DFT results

crystal; space group; system; functional; mean atomic volume [Å³/atom]; experiment
CdHgZnSe3; P3m1; -; Stillinger-Weber (force field); 26.0; -
In2PSb; P3m1; -; BEEF-vdW; 31.9; -
BiCo4Mn4Sb3; P-43m, No. 215; -; DFT (PBEsol); 16.0; -
LuSi; Cmcm; -; DFT (PBEsol); 19.4; -
Zn3Pt2Sr; P6/mmm, No. 191; -; PET-MAD-S 1.6 (machine-learned potential); 18.5; -
Zn2RuZr2; I4/mmm, No. 139; -; PET-OMat-S (machine-learned potential); 17.7; -
A15 V3Si; Pm-3n, No. 223; uniaxial [111] strain of +0.8%; DFT (PBEsol); 12.6; unstrained V3Si (Pm-3n): volume = 13.30 Å³/atom (diffraction)
CsCaAs; P4/nmm; -; DFT (PBEsol); 35.8; -
Pd6InCd2MgSi2; R3m, No. 160; -; HSE03; 16.5; -
Be4NaP3; R-3m, No. 166; -; r²SCANh; 14.3; -
GaAg2Ti; P63/mmc, No. 194; -; SevenNet-l3i5 (machine-learned potential); 17.6; -
CoMoTa2; P4/mmm, No. 123; -; DFT (PBEsol); 15.1; -
Ga4SrO7; C2/c, No. 15; uniaxial [010] strain of +1.5%; DFT (r2SCAN); 14.3; unstrained Ga4SrO7 (C2/c): volume = 14.11 Å³/atom (diffraction)
AlScCdSe3Te; P1, No. 1; -; DFT (r2SCAN); 29.6; -
CdAlSiN3; P21; +3% biaxial strain in the (100) plane; SevenNet-0 (machine-learned potential); 12.0; -
Ta2Si3C4Ge; I-4m2, No. 119; -; MACE-MPA-0 (machine-learned potential); 13.4; -
Ti3La; P-6m2, No. 187; -; vdW-DF2; 22.4; -
Ti2Hf; P-62m, No. 189; -; GAM; 19.3; -
In2CdPd9; P-3m1, No. 164; -; DFT (PBEsol); 15.6; -
Al4GaInN3P3; Cm, No. 8; uniaxial [100] strain of +1.5%; SevenNet-l3i5 (machine-learned potential); 16.0; -
Sn2TiMg5; C222, No. 21; -; SOGGA; 20.7; -
CuMo; P63/mmc, No. 194; -; DFT (PBEsol); 14.8; -
TaCoAl5; P4/mmm; -; optB86b-vdW; 15.3; -
Al3P2As; I-4m2, No. 119; (110) plane strained biaxially by +0.5%; PET-OMat-S (machine-learned potential); 21.8; -
Zn4HgSe2Te3; R3m, No. 160; uniaxial [11-20] strain of +1.2%; DFT (PBEsol); 27.0; -
Mg2Ge2P3As; C2, No. 5; -; HISS; 22.3; -
CrB-type ZrSi; -; -; DFT (r2SCAN); 17.6; volume = 17.49 Å³/atom (diffraction)
HgCsBrI2; P21/m, No. 11; -; optB88-vdW; 44.0; -
NiRhMo2; Pmmm, No. 47; -; DFT-LDA; 13.3; -
V2GaC; P63/mmc; -1.5% biaxial strain in the (0001) plane; MS-PBEl; 11.6; -
AlInPAs; R3m, No. 160; -; MS-PBEl; 24.7; -
AlB2N2P; I-4m2; -; PET-OMAD-S+D3(BJ) (machine-learned potential); 9.2; -